Computed values

tetragonal MgCu2SnTe4 (space group I-42m) | PET-OMat-S+D3(BJ) (machine-learned potential) | heat of formation -0.24 eV per atom
monoclinic Bi3SbSe2Te4 (space group Pm) | r²SCAN | computed minimum vertical band gap 0.412 eV
LaMnGe (space group Pmmn), spins parallel | HISS | computed energy gap 0.00 eV
orthorhombic HfTi3SiC2 (space group Cmcm) | PBEsol | cell volume per atom 13.1 Å3/atom
tetragonal Nb4Cu3 (space group I4/mmm) | PBEsol | cell volume per atom 15.0 Å3/atom
monoclinic tin tetrafluoride (space group C2/c) | PET-MAD-S 1.6+D3(BJ) (machine-learned potential) | cell volume per atom 11.0 Å3/atom; vs lab value: SnF4 (I4/mmm): volume = 13.01 Å³/atom (diffraction)
monoclinic C20H12Cl2N4O4 (space group Cc) | HSE06+D3(BJ) (remark: doubtful: the cell isn't fully relaxed) | computed minimum vertical band gap 2.423 eV | hole effective mass m_h* harmonically averaged over directions 6.032 m_e
FeCoNi3 (space group Imm2) | PET-OMat-S (machine-learned potential) | lowest optical-branch frequency at the BZ center (negative for an imaginary mode) 116.6 cm-1
trigonal BeHg2Se2Te (space group P3m1) | MACE-MPA-0 (machine-learned potential) | lowest optical-branch frequency at the BZ center (negative for an imaginary mode) 18.78 cm-1
monoclinic ScAg2SbS4 (space group P2/m) | PBE0 | computed minimum vertical band gap 2.333 eV | median energy of optical transitions 4.921 eV
GeSi4C4Sn (space group I-4) | PET-OMat-S (machine-learned potential) | isotropic shear modulus μ (Hill approximation) 118.9 GPa | isotropic Young's modulus in the Voigt–Reuss–Hill (VRH) scheme 283.3 GPa | c11 282.7 GPa | c12 74.71 GPa | c13 98.17 GPa | c33 268.5 GPa
Cd2CuC10N4O8H14Cl4 (space group P-1) | r²SCAN | heat of formation -0.66 eV per atom